| crystal | space group | case | functional | volume [Å³ per atom] | measured |
|---|---|---|---|---|---|
| B3PAs2 | Imm2 | - | PBEsol+D3(BJ) | 13 | - |
| β-Ga2O3 | #12 | -0.75% (010) biaxial strain | MACE-MPA-0 (machine-learned potential) | 11 | unstrained Ga2O3 (C2/m): volume 10.44 Å³/atom (273 K, diffraction) |
| MoSi3O8 | #115 | at 12 gigapascals | PBE | 9 | - |
| HfTaCSi | R3m | - | PBE | 15 | - |
| Hf2CN | #123 | - | PBE | 12 | - |
| GaAl3N4 | P-43m | - | PET-OMAD-S (machine-learned potential) | 11 | - |
| Ru4Nb3Ti | #65 | - | PBE | 16 | - |
| LaCu4Al8 | I4/mmm | - | PET-MAD-S 1.6 (machine-learned potential) | 15 | - |